| Formula | Space group | Case | Method | Volume [Å³/atom] | observed |
|---|---|---|---|---|---|
| C6H8N2O2 | P21/c, No. 14 | external pressure of 4.5 GPa | r²SCAN+D3(BJ) | 7.1 | C6H8N2O2 (P21/c) at ambient pressure: volume 9.31 Å³/atom (293 K, diffraction) |
| CaIn2S4 | R3m, No. 160 | - | rev-vdW-DF2 | 25.8 | CaIn2S4 (Fd-3m): volume 22.33 Å³/atom (diffraction) |
| NaCu2VS4 | P-42m | -1.2% uniaxial strain along [110] | GGA-PBEsol | 24.0 | - |
| CaCdCu4O6 | Pmm2, No. 25 | - | SevenNet-0 (machine-learned potential) | 12.6 | - |
| Zr2PbP | P63/mmc, No. 194 | -1.5% isotropic strain within the (10-10) plane | GGA-PBEsol | 21.0 | - |
| FeCo4Ni4 | I4/mmm | - | GGA-PBEsol | 10.5 | - |
| Ge6SSe4Te | P3m1 | - | rSCAN | 23.8 | - |
| SnGe12Si | R3m, No. 160 | external pressure of 6 GPa | r²SCAN | 21.8 | - |